According to DFT (PBE), Ti3CN2 [P-3m1] has an a of 3.023 Å and a c-axis lattice parameter of 7.408 Å.

At the DFT (r2SCAN) level, HfTaNb2C4 [Cmmm] shows an a of 6.382 Å, a b lattice parameter of 9.030 Å and a c-axis lattice parameter of 3.187 Å.

According to DFT (PBEsol), chalcopyrite AgGaS2 has an a of 5.667 Å and a c-axis lattice parameter of 10.57 Å. When it is measured, a = 5.743, c = 10.26 Å (diffraction).

At the DFT (r2SCAN) level, a zinc substitutional on boron in AlBN2 [Pmc21, no. 26] (1 of 16 replaced) shows an a of 2.845 Å, a b lattice parameter of 5.030 Å, a c-axis lattice parameter of 4.591 Å, a ⟨d⟩ from the doped site to its 4 NNs of 1.961 Å and a relative change in volume per atom of 2.086 %.

According to DFT (PBE), the point defect Sb_As in Pd5InAs [P4/mmm] (on 1 of 4 sublattice sites) has an a of 4.073 Å, a c-axis lattice parameter of 7.132 Å, a ⟨d⟩ from the doped site to its 8 NNs of 2.612 Å and a relative change in volume per atom of 1.795 %.

At the DFT (PBEsol) level, Ba2HfPbO6 [P4/mmm] shows an a of 4.219 Å, a c-axis lattice parameter of 8.415 Å, a ρ_calc of 8.385 g/cm^3, an average nearest-neighbor distance ⟨dNN⟩ of 2.262 Å and an avg. distance from Hf to its 6 NNs of 2.089 Å.

At the DFT (PBEsol) level, B substituting for C in Na2PdC2 [P-3m1] (under -2% of biaxial strain in the (0001) plane (on the ordered crystal's own axes), 1 in 12) shows an a of 4.370 Å, a c-axis lattice parameter of 5.253 Å, a mean distance between the dopant and the closest atom of 1.399 Å and a relative change in volume per atom of 0.474 %.

At the DFT (PBEsol) level, ordered Hf0.5Ti0.5N [P4/mmm] shows an a of 3.097 Å and a c-axis lattice parameter of 4.363 Å.